1. CsCl-type TlBr in Pm-3m: DFT-PBE atomic volume 33.3 A^3/atom; vs expt.: volume 31.52 Å³/atom (diffraction)
2. KBaNbS₄ in I-4: r²SCANh atomic volume 30.8 A^3/atom
3. K₂CoVO₄(OH) in Ama2: r²SCAN+U atomic volume 16.7 A^3/atom
4. TiNi₆Al in Fm-3m: DFT-r2SCAN atomic volume 11.2 A^3/atom
5. HfNiSi3 in Cmmm: DFT-r2SCAN atomic volume 14.7 A^3/atom
6. Cr₃SeI₇ in P3m1: r²SCAN+rVV10 atomic volume 31.3 A^3/atom
7. Ba2H3I in P-3m1: r²SCANh atomic volume 23.7 A^3/atom
8. Ba2La2Th2O9 in C2/m: DFT-r2SCAN atomic volume 19.7 A^3/atom